HISS predicts that Sr substituting for La in La3Pt2CuIn3 (P31m) (1 in 9) has an electronic DOS in a window of about ±0.4 eV centered on the Fermi energy of 0.439 states/eV per atom.
DFT (PBEsol) predicts that monoclinic AsCuPd6 (C2/m) has an electronic DOS in a window of about ±0.4 eV centered on the Fermi energy of 0.736 states/eV per atom.
r2SCAN meta-GGA predicts that orthorhombic sodium nickel oxide (Pmmn) has a volume of 10 A^3/atom. Experiment gives NaNiO2 (C2/m) a volume of 9.98 Å³/atom (diffraction).
DFT (PBEsol) gives Rb2CdFCl3 (Immm) a volume of 27 A^3/atom.
MACE-MPA-0 (machine-learned potential) gives orthorhombic OSr2Te (Cmcm) a volume of 29 A^3/atom.
HSE06 hybrid DFT gives tetragonal Ge4Ni2TiZr (P4mm) an electronic DOS in a window of about ±0.4 eV centered on the Fermi energy of 0.458 states/eV per atom.
HSE06 hybrid DFT gives a neutral Sb vacancy (site 2 of 5) in InGa7As3Sb5 (Pm) (32-atom cell) a calculated electronic gap between occupied and empty levels of 0.000 eV.
HSE06 hybrid DFT predicts that a (10-10) film of LiLaAg2P2 (about 15 Å thick (on the ordered crystal's own axes), with In for the outermost Ag) (remark: doubtful: this k-mesh is coarse for a metal) has a vacuum work function of 4.7 eV.
vdW-DF-cx gives a Zn_{In} center in a sheet of GaInTe2 (1 in 9) (remark: doubtful: it includes the strain energy of another functional's geometry) a ΔE_sub of 0.9 eV.
DFT (PBEsol) predicts that cubic AlAs4In3 (P-43m) has a calculated bandgap energy of 0.2 eV.
HSE06 hybrid DFT predicts that the (0 0 1) monoclinic BaS4Ti surface (C2/c) (11.1 Å film) has an electron affinity of 3.6 eV.
HSE06 hybrid DFT gives Cd2ZnS2Te (Cm) a volume of 26 A^3/atom.
r2SCAN meta-GGA predicts that a vanadium-for-titanium substitution in tetragonal CuTiZr (P4/nmm) (1 in 8) has an electronic DOS in a window of about ±0.4 eV centered on the Fermi energy of 0.778 states/eV per atom.
r2SCAN+rVV10 predicts that a nanosheet of monoclinic Cl6MnRh (C2) (1 layer) has a cleavage energy of 0.2 J/m^2.
r2SCAN meta-GGA predicts that cubic Co8In3Mn4Zn (Pm-3m) (remark: doubtful) has a Voigt–Reuss–Hill shear modulus of 71.12 GPa, a Young's modulus E in the Hill approximation of 181.0 GPa, a max. Γ phonon freq. (computed cell) of 263.1 cm^-1, an orbital moment of the most magnetic element of 0.010 Bohr magnetons, a mixing enthalpy with respect to Fm-3m MnCo2Zn and Fm-3m MnCo2In of 4.864 meV per atom and a polycrystalline Poisson's ratio ν (Hill average) of 0.272.
DFT (PBEsol) gives a neutral C_{i} center in tetragonal Ca2GaGe4Zn3 (P-4m2) (30-atom cell, from the pure elements) a formation energy E_f of 2.7 eV.
HSE03 predicts that an In_{Sn} center (site 1 of 4) in monoclinic Si3Sn2 (Cm) (1 in 12) has an electronic DOS in a window of about ±0.4 eV centered on the Fermi energy of 0.075 states/eV per atom.
PET-OMat-S (machine-learned potential) gives monoclinic Al2Co3GeTi2W (Pm) a max. Γ phonon freq. (computed cell) of 406.8 cm^-1.
TM gives cubic Ca4F5H3 (P-43m) (remark: doubtful) a m_e* of 4.46 m0.
DFT-LDA predicts that an Ag_{Si} center in cubic C2N4Si (Pn-3m) (1 in 4) (remark: doubtful: it includes the strain energy of another functional's geometry) has a ΔE_sub of 7.3 eV.
r2SCAN-L predicts that monoclinic Cd2SeTe2Zn (Cm) (remark: doubtful: it includes the strain energy of another functional's geometry) has an enthalpy of formation of -0.6 eV per atom.
BEEF-vdW gives Ge substituting for B in RbBC4N4 (I41/a) (1 in 4) (remark: doubtful: it includes the strain energy of another functional's geometry) a ΔE_sub of 4.5 eV.
r2SCAN meta-GGA predicts that a neutral V_{Hg} center (site 3 of 3) in orthorhombic Cd3Hg3SeTe5 (Pmm2) (24-atom cell, from the pure elements) has a formation energy E_f of 2.1 eV.
mBJ gives monoclinic BiLaO9Sc3Y (Cm) (remark: doubtful) a m_e* of 2.44 m0.